Calculated properties

r²SCAN+rVV10 run on Pd7Bi8 (P-3m1), (21-31) surface finished: surface energy γ = 0.89 J m-2
RPBE run on Zn12ScZrTi4O7N11 (Pc), (010)-oriented surface (remark: on (010), C next to Zr, H to O) finished: E_ads(dissociated CH4, adjacent fragments, RPBE) = 0.10 eV
r2SCAN meta-GGA run on RbSc3O5 (R32) finished: shear modulus = 59 GPa, E-modulus = 153 GPa
r2SCAN meta-GGA run on ordered SiTe1.25Se0.75 (P21/c) finished: K0 = 8 GPa
r2SCAN meta-GGA run on W13InAs2 (P4/mmm) finished: mean atomic volume = 16.8 Å³/atom
r2SCAN meta-GGA run on Ni2BeSi (Fm-3m) finished: mean atomic volume = 9.8 Å³/atom
HSE06 hybrid DFT run on SiO2 (R-3) finished: computed minimum direct energy gap = 7.64 eV; vs lab value: SiO2 (P42/mnm): optical gap 8.75 eV (single crystal, 290 K, optical absorption threshold)
r2SCAN meta-GGA run on γ-TiAl (P4/mmm), (110) surface finished: surface energy γ = 1.69 J m-2
the study of adsorption in HSE06 (starting from r²SCAN's structures) run on Y3Pt4Al7 (C2/m), (112) surface finished: adsorption energy E_ads of CO calculated with the HSE06 hybrid functional = -1.29 eV
r2SCAN meta-GGA run on Rb4BaLa2ThO8 (Cmce) finished: total magnetic moment per atom = 0.00 Bohr magnetons per atom
r2SCAN meta-GGA run on Ru2GaAl (Fm-3m) finished: mass density = 9.28 g/cm3, E_hull (compound itself excluded from the hull) = 7 meV atom⁻¹, cohesive energy = 5.27 eV atom⁻¹, DOS at EF = 0.82 per eV per atom
G0W0@r²SCAN, before the exciton run on CsYCdSe3 (Cmcm) finished: computed G₀W₀ quasiparticle gap (excitonic effects neglected) = 3.73 eV